rhombohedral Ga3AlAs3Sb [R3m] | HSE06 | a-axis length 4.095 Å | lattice parameter c 40.22 Å | crystal density 4.970 g/cm3 | mean NN distance 2.478 Å | shortest Al–neighbor distance in the first coordination shell 2.488 Å | maximum first-shell Al–neighbour separation r_max 2.663 Å
trigonal Hf5S2Se6Te2 [P3m1] | r2SCAN+D3(BJ) | a-axis length 3.756 Å | lattice parameter c 31.35 Å | crystal density 7.308 g/cm3 | mean NN distance 2.656 Å | shortest Te–neighbor distance in the first coordination shell 2.865 Å | maximum first-shell Te–neighbour separation r_max 2.875 Å
MoRu2Al6 [Fmmm], +0.5% biaxial strain in the (001) plane | r²SCAN | a-axis length 4.507 Å | lattice constant b 8.498 Å | lattice parameter c 13.44 Å | crystal density 5.937 g/cm3 | mean NN distance 2.580 Å | shortest Mo–neighbor distance in the first coordination shell 2.630 Å
tetragonal intermetallic Fe5Co2Ni [I4/mmm], (001) plane strained biaxially by -1% | r²SCAN | a-axis length 5.627 Å | lattice parameter c 5.752 Å | crystal density 8.312 g/cm3 | mean NN distance 2.455 Å | shortest Ni–neighbor distance in the first coordination shell 2.455 Å | maximum first-shell Ni–neighbour separation r_max 2.455 Å
SrAuO2 [Cmmm] | r²SCAN | a-axis length 7.461 Å | lattice constant b 9.959 Å | lattice parameter c 3.362 Å | crystal density 8.418 g/cm3
CaNi2As2 [P4/nmm], -1.5% biaxial strain in the (001) plane | r²SCAN | a-axis length 4.060 Å | lattice parameter c 9.681 Å | crystal density 6.396 g/cm3 | mean NN distance 2.510 Å | shortest Ni–neighbor distance in the first coordination shell 2.352 Å | maximum first-shell Ni–neighbour separation r_max 2.398 Å
rhombohedral copper germanide Cu5Ge [R32], -0.75% [11-20] uniaxial strain | r²SCAN | a-axis length 4.463 Å | lattice parameter c 12.59 Å | crystal density 9.015 g/cm3 | mean NN distance 2.556 Å | shortest Cu–neighbor distance in the first coordination shell 2.552 Å | maximum first-shell Cu–neighbour separation r_max 2.589 Å
Sr2CrNbO6 [C2/m], no spin | PBEsol | a-axis length 9.534 Å | lattice constant b 5.504 Å | lattice parameter c 5.505 Å | crystal density 5.859 g/cm3 | mean NN distance 2.084 Å
Zn4Cd6SeSTe8 [P1], -1% biaxial strain in the (001) plane | r²SCAN | a-axis length 7.576 Å | lattice constant b 8.768 Å | lattice parameter c 10.04 Å | crystal density 5.639 g/cm3 | mean NN distance 2.598 Å | shortest S–neighbor distance in the first coordination shell 2.343 Å
monoclinic BaNa2GeSSe3 [Cm], (001) plane strained biaxially by -1% | HSE06 | a-axis length 7.989 Å | lattice constant b 10.69 Å | lattice parameter c 6.445 Å | crystal density 3.994 g/cm3 | mean NN distance 2.518 Å | shortest Se–neighbor distance in the first coordination shell 2.357 Å
tetragonal manganese mercury oxide Mn4HgO5 [I4/m], alternating spin-up and spin-down (001) planes | r²SCAN | a-axis length 7.379 Å | lattice parameter c 4.321 Å | crystal density 7.062 g/cm3 | mean NN distance 2.081 Å
HfZrTi2Ge8 [Pmm2] | r²SCAN | a-axis length 3.719 Å | lattice constant b 3.727 Å | lattice parameter c 14.76 Å | crystal density 7.683 g/cm3 | mean NN distance 2.639 Å | shortest Ti–neighbor distance in the first coordination shell 2.698 Å
tetragonal Rb2NbO3F [I4mm] | HSE06 | a-axis length 3.983 Å | lattice parameter c 14.71 Å | crystal density 4.706 g/cm3 | mean NN distance 2.220 Å
NbNO2F6 [C2/m], at 1 GPa | r2SCAN+D3(BJ) (remark: doubtful) | a-axis length 8.725 Å | lattice constant b 5.882 Å | lattice parameter c 4.910 Å | mean NN distance 1.671 Å | maximum first-shell F–neighbour separation r_max 1.909 Å | ΔV/V0 -4.551 %
tetragonal beryllium mercury telluride BeHg4Te5 [I-4] | r²SCAN | a-axis length 10.06 Å | lattice parameter c 6.397 Å | crystal density 7.427 g/cm3 | mean NN distance 2.652 Å | shortest Te–neighbor distance in the first coordination shell 2.470 Å | maximum first-shell Te–neighbour separation r_max 2.834 Å
AgSO3 [P21/m] | PBEsol (remark: doubtful) | a-axis length 5.737 Å
orthorhombic titanium indium oxide Ti3InO [Cmcm], P = 6 GPa | r²SCAN | a-axis length 3.024 Å | lattice constant b 10.93 Å | lattice parameter c 8.686 Å | crystal density 6.347 g/cm3 | mean NN distance 2.208 Å | shortest O–neighbor distance in the first coordination shell 2.037 Å
rutile-type IrO2 | r²SCAN | a-axis length 4.487 Å | lattice parameter c 3.162 Å | crystal density 11.70 g/cm3 | mean NN distance 1.958 Å | shortest Ir–neighbor distance in the first coordination shell 1.958 Å | maximum first-shell Ir–neighbour separation r_max 1.994 Å; vs lab value: a = 4.498, c = 3.154 Å (tetragonal), density 11.66 g/cm³ (tetragonal)
tetragonal calcium ruthenium carbide CaRuC [P4/nmm] | r²SCAN | a-axis length 3.754 Å | lattice parameter c 8.104 Å | crystal density 4.455 g/cm3 | mean NN distance 2.393 Å | shortest Ca–neighbor distance in the first coordination shell 3.045 Å | maximum first-shell Ca–neighbour separation r_max 3.263 Å
trigonal intermetallic CoPtNi [P3m1], (11-20) plane strained biaxially by -1.5% | PBEsol | a-axis length 2.600 Å | lattice parameter c 6.100 Å | crystal density 14.35 g/cm3 | mean NN distance 2.451 Å | shortest Ni–neighbor distance in the first coordination shell 2.384 Å | maximum first-shell Ni–neighbour separation r_max 2.652 Å
tetragonal zirconium titanium palladium silicide ZrTiPd2Si2 [P-4m2], P-4m2 configuration, 67% heteroatomic pairs | r²SCAN | a-axis length 4.089 Å | lattice parameter c 6.548 Å | crystal density 6.189 g/cm3 | mean NN distance 2.601 Å
monoclinic ZrSn2S4Se2 [C2/m] | r2SCAN+rVV10 | a-axis length 19.31 Å | lattice constant b 3.711 Å | lattice parameter c 6.072 Å | crystal density 4.695 g/cm3 | mean NN distance 2.605 Å | β angle of the conventional unit cell 91.39 deg
NbPdSi [Pnma], +2% biaxial strain in the (001) plane | r²SCAN | a-axis length 6.594 Å | lattice constant b 3.826 Å | lattice parameter c 7.328 Å | crystal density 8.170 g/cm3 | mean NN distance 2.501 Å | shortest Pd–neighbor distance in the first coordination shell 2.412 Å; vs lab value: NbPdSi (Pnma): a = 6.43, b = 3.767, c = 7.444 Å (Guinier powder X-ray diffraction, on the paper's own axes)
tetragonal AlB4N5 [I-4m2] | HSE06 | a-axis length 2.635 Å | lattice parameter c 19.10 Å | crystal density 3.512 g/cm3 | mean NN distance 1.607 Å | shortest N–neighbor distance in the first coordination shell 1.583 Å | maximum first-shell N–neighbour separation r_max 1.591 Å
orthorhombic intermetallic LaCe2In2 [Imm2], -0.8% [100] uniaxial strain | PBEsol | a-axis length 4.631 Å | lattice constant b 7.372 Å | lattice parameter c 8.363 Å | crystal density 7.547 g/cm3 | mean NN distance 2.943 Å | shortest La–neighbor distance in the first coordination shell 3.201 Å
monoclinic C20H14N2S6 [P2_1/c] | r2SCAN+D3(BJ) | a-axis length 11.90 Å | lattice constant b 4.674 Å | lattice parameter c 18.10 Å | crystal density 1.619 g/cm3 | mean NN distance 1.238 Å | β angle of the conventional unit cell 104.7 deg; vs lab value: a = 11.984, b = 4.793, c = 18.29 Å (single crystal, 271 K, single-crystal X-ray diffraction, on the paper's own axes)
hexagonal bismuth fluoride BiF3 [P6_3/mmc], P = 7.5 GPa | HSE06 | a-axis length 4.011 Å | lattice parameter c 7.054 Å | crystal density 8.989 g/cm3 | mean NN distance 2.317 Å | shortest Bi–neighbor distance in the first coordination shell 2.316 Å | maximum first-shell Bi–neighbour separation r_max 2.612 Å; vs lab value: BiF3 (phase not stated) at ambient pressure: density 8.25 g/cm³ (293 K)
triclinic C4H6N4O3S2 [P-1], P = 4 GPa | r2SCAN+D3(BJ) | a-axis length 5.004 Å | lattice constant b 8.378 Å | lattice parameter c 8.677 Å | crystal density 2.163 g/cm3 | mean NN distance 1.223 Å | shortest O–neighbor distance in the first coordination shell 1.233 Å; vs lab value: C4H6N4O3S2 (P-1): a = 5.318, b = 9.065, c = 9.43 Å (single crystal, single-crystal X-ray diffraction, on the paper's own axes)
monoclinic scandium silver gallium sulfide ScAg2GaS4 [C2], ordered variant in I-4 | r²SCAN | a-axis length 8.107 Å | lattice constant b 11.12 Å | lattice parameter c 5.732 Å | crystal density 4.167 g/cm3 | mean NN distance 2.372 Å
cubic intermetallic TiMn2 [Fd-3m], up-up-down-down spin configuration | PBEsol | a-axis length 6.636 Å | crystal density 7.171 g/cm3 | mean NN distance 2.481 Å
orthorhombic intermetallic Mg2YIn3 [Cmmm] | PBEsol | a-axis length 4.523 Å | lattice constant b 13.81 Å | lattice parameter c 4.411 Å | crystal density 5.807 g/cm3 | mean NN distance 3.123 Å
tetragonal sodium lanthanum titanium oxide NaLaTi2O6 [P4/mmm], P = 7.5 GPa | r²SCAN | a-axis length 3.819 Å | lattice parameter c 7.741 Å | crystal density 5.201 g/cm3 | mean NN distance 2.059 Å | shortest Na–neighbor distance in the first coordination shell 2.700 Å | maximum first-shell Na–neighbour separation r_max 2.805 Å